DFT results

half-Heusler HfRhSb (F-43m) was studied in r2SCAN meta-GGA, where its lattice constant a equals 6.265 Å, its density equals 10.89 g/cm³ and its mean distance to the nearest neighbour equals 2.713 Å. In experiments on HfRhSb (F-43m), a = 6.236 Å (MgAgAs type).

Within HSE06 hybrid DFT, Ca2TlIO6 (R3, rhombohedral) is found to have a lattice constant a of 5.789 Å, a lattice constant c of 16.10 Å, a density of 5.410 g/cm³ and a mean distance to the nearest neighbour of 2.034 Å.

PdPt2Sb2 (R-3m, rhombohedral) ([1-100] axis strained uniaxially by -1%) was studied in r2SCAN meta-GGA, where its lattice constant a equals 4.005 Å, its lattice constant c equals 21.31 Å, its density equals 12.35 g/cm³, its mean distance to the nearest neighbour equals 2.653 Å, its shortest distance from Pd to its first shell of neighbours equals 2.793 Å and its longest distance from Pd to its first shell of neighbours equals 2.813 Å.

TiPtSi (F-43m, cubic) was studied in r2SCAN meta-GGA, where its lattice constant a equals 5.870 Å, its density equals 8.900 g/cm³, its mean distance to the nearest neighbour equals 2.542 Å, its shortest distance from Pt to its first shell of neighbours equals 2.542 Å and its longest distance from Pt to its first shell of neighbours equals 2.542 Å.

Within r2SCAN meta-GGA, LaCN2F (Cmcm) is found to have a lattice constant a of 3.877 Å, a lattice constant b of 8.735 Å, a lattice constant c of 7.840 Å, a density of 4.952 g/cm³, a mean distance to the nearest neighbour of 1.765 Å and a mean distance from C to its 2 nearest neighbours of 1.221 Å.

As2GeO5 (Cmc21, orthorhombic) was studied in r2SCAN meta-GGA (remark: doubtful: two programs disagree under PBEsol), where its lattice constant a equals 17.51 Å and its mean distance from the As site to its 6 nearest neighbours equals 2.349 Å.

Within r2SCAN+D3(BJ), Ta6Te3S (Amm2, orthorhombic) ([010] axis strained uniaxially by -1%) is found to have a lattice constant a of 4.832 Å, a lattice constant b of 4.777 Å, a lattice constant c of 18.44 Å, a density of 11.71 g/cm³, a mean distance to the nearest neighbour of 2.736 Å and a shortest distance from S to its first shell of neighbours of 2.564 Å.

Within HSE06 hybrid DFT, orthorhombic tridymite (SiO2) (C2221, orthorhombic) is found to have a lattice constant a of 5.029 Å, a lattice constant b of 8.853 Å, a lattice constant c of 8.353 Å, a density of 2.146 g/cm³, a mean distance to the nearest neighbour of 1.605 Å and a shortest distance from O to its first shell of neighbours of 1.602 Å. As measured, SiO2 (C2221) has a = 5.034, b = 8.755, c = 8.212 Å (diffraction, on the paper's own axes) and a density of 2.26 g/cm³ (α-tridymite).

Within r2SCAN meta-GGA, La2AsSb (R-3m) is found to have a lattice constant a of 4.502 Å, a lattice constant c of 22.20 Å, a density of 6.067 g/cm³, a mean distance to the nearest neighbour of 3.160 Å and a mean distance from As to its 6 nearest neighbours of 3.129 Å.

scheelite-type BaWO4 (I41/a) (+2% biaxial strain in the (001) plane) was studied in r2SCAN meta-GGA, where its lattice constant a equals 5.757 Å, its lattice constant c equals 12.43 Å, its density equals 6.209 g/cm³, its mean distance to the nearest neighbour equals 1.944 Å, its shortest distance from Ba to its first shell of neighbours equals 2.735 Å and its longest distance from Ba to its first shell of neighbours equals 2.854 Å. As measured, unstrained BaWO4 (tetragonal, I41/a) has a = 5.614, c = 12.715 Å and a density of 6.35 g/cm³.

Cs3NaMoWO8 (P3m1) (-1% biaxial strain in the (0001) plane) was studied in r2SCAN meta-GGA, where its lattice constant a equals 6.286 Å, its lattice constant c equals 8.267 Å, its density equals 4.869 g/cm³, its mean distance to the nearest neighbour equals 2.092 Å, its shortest distance from Mo to its first shell of neighbours equals 1.755 Å and its longest distance from Mo to its first shell of neighbours equals 1.778 Å.

Within r2SCAN meta-GGA, cubic antiperovskite Ca3NBi is found to have a lattice constant a of 4.895 Å, a density of 4.860 g/cm³, a mean distance to the nearest neighbour of 2.650 Å and a mean distance from Ca to its 2 nearest neighbours of 2.447 Å. As measured, Ca3NBi (Pm-3m) has a = 4.888 Å (cubic Pm3m anti-perovskite, 305 K).